First-principles data

Ti$_{2}$MgCaO$_{6}$ (space group R3), start: r²SCAN by G0W0 from r2SCAN => smallest vertical quasi-particle gap at the G₀W₀ level with an r²SCAN reference 5.92 eV, energy difference between the lowest direct and fundamental quasiparticle gaps (G₀W₀, r²SCAN starting point) 0.00 eV
W$_{2}$BiAgO$_{8}$ (space group C2/m) by r2SCAN meta-GGA => volume 13 Å^3/atom
Al$_{10}$Ge$_{2}$O$_{19}$ (space group Cmc2$_{1}$) by HSE06 hybrid DFT => calculated E$_{g}$ 4.2 eV
CuGeAsS(010) slab (space group Pmn2$_{1}$) by r2SCAN+rVV10 => ionization potential 4.6 eV
Ga$_{2}$V$_{5}$C$_{3}$(01$\bar{1}$2) slab (space group R$\bar{3}$m) by DFT (PBEsol) => workfunction 4.3 eV
Mo$_{3}$Bi$_{2}$O$_{12}$ (space group P2$_{1}$/c) by r2SCAN meta-GGA => E$_{form}$ -1.9 eV per atom
TiSb2 (space group I4/mcm) by r2SCAN+rVV10 => magnetization M 0.0 μB per atom
Cd$_{3}$PbAg$_{8}$Si$_{4}$Te$_{8}$Se$_{8}$ (space group C2) by G0W0 from r2SCAN (with r2SCAN's spin-orbit coupling added) => calculated direct QP gap (G₀W₀+SOC) 1.49 eV, calculated G₀W₀+SOC gap difference E$_{g}$(direct) − E$_{g}$(fundamental) 0.00 eV
wolframite-type MoNiO$_{4}$ by r2SCAN+U => mass per unit volume 5.69 g/cm3, formation energy with respect to competing phases -65 meV atom⁻¹
Ga$_{15}$Ir$_{24}$La$_{8}$As(021) slab (space group Cmm2) by r2SCAN meta-GGA => surface energy 1.7 J/m^2
As$_{2}$Te$_{2}$Se (space group R$\bar{3}$m), N interstitial defect by r2SCAN+rVV10, against HSE06's band edges (remark: relaxed again to a volume 8% larger than its try's) => donor CTL below the CB minimum 0.79 eV, E$_{A}$ − E$_{V}$ 0.03 eV, distance of the deepest charge transition level from the closer band edge 0.03 eV
Ga$_{3}$Co$_{4}$Fe (space group P4/mmm) by r2SCAN meta-GGA => elastic shear modulus 97 GPa, Young's modulus 249 GPa
AuRhNb$_{6}$(110) slab (space group Pm$\bar{3}$) by DFT (PBEsol) => workfunction 4.1 eV
GaPt$_{5}$Ti (space group P4/mmm) by r2SCAN meta-GGA => magnetization M 0.0 μB per atom
ilmenite-type SnZnO$_{3}$ (space group R$\bar{3}$) by HSE06 hybrid DFT => calculated direct band gap 3.44 eV, calculated band gap with SOC 3.36 eV [experiment: band gap = 3.7 eV (powder, optical absorption)]
Rh$_{8}$CoSr$_{7}$Te$_{8}$O$_{48}$ (space group P1) by r2SCAN meta-GGA => incompressibility 77 GPa
NiScB$_{2}$(201) slab (space group Pnma), no spin by r2SCAN meta-GGA => workfunction 3.9 eV
CrK$_{2}$CsO$_{4}$(101) slab (space group I$\bar{4}$2m) by r2SCAN+U => H$_{2}$O adsorption energy at a metal or metalloid cation site -0.85 eV, NH$_{3}$ adsorption energy at a metal or metalloid cation site -0.51 eV, H$_{2}$O adsorption energy minus NH$_{3}$ adsorption energy on a metal/metalloid cation -0.34 eV
Al$_{3}$CuNb$_{2}$ (space group R$\bar{3}$m) by r2SCAN meta-GGA => mean energy for a set of vacant lattice sites 2.71 eV
WTi$_{5}$C$_{6}$ (space group C2/m) by r2SCAN meta-GGA => incompressibility 286 GPa
Bi$_{12}$Pd$_{4}$Sr(100) slab (space group Im$\bar{3}$) by r2SCAN+rVV10 => surface energy 0.7 J/m^2
Al$_{2}$Te$_{2}$Se (space group Imm2), neutral missing Al atom, Al-rich by r2SCAN+rVV10 => defect formation energy 3.7 eV
antiperovskite PbSr$_{3}$O (space group Pm$\bar{3}$m) by r2SCAN+rVV10 => mass per unit volume 5.94 g/cm3, formation energy with respect to competing phases -56 meV atom⁻¹, cohesive energy (E$_{coh}$) 4.06 eV per atom
Zn$_{4}$GdCa(011) slab (space group Imm2) by r2SCAN meta-GGA => surface energy 0.9 J/m^2